DFT results

TiGeSi [F222], +3% uniaxial strain along [001]
functional: PBE
volume: 15 Å³/atom

rhombohedral Y2Zn17 intermetallic [R-3m], uniaxial [0001] strain of +2.4%
functional: PBEsol
volume: 15 Å³/atom
measured: unstrained Y2Zn17 (R-3m): volume = 16.07 Å³/atom (diffraction)

orthorhombic Ga2In3N4As [Imm2]
functional: MACE-MPA-0 (machine-learned potential)
volume: 16 Å³/atom

hexagonal gold silver antimonide (Au2AgSb) [P-6m2]
functional: PBE+D3(BJ)
volume: 22 Å³/atom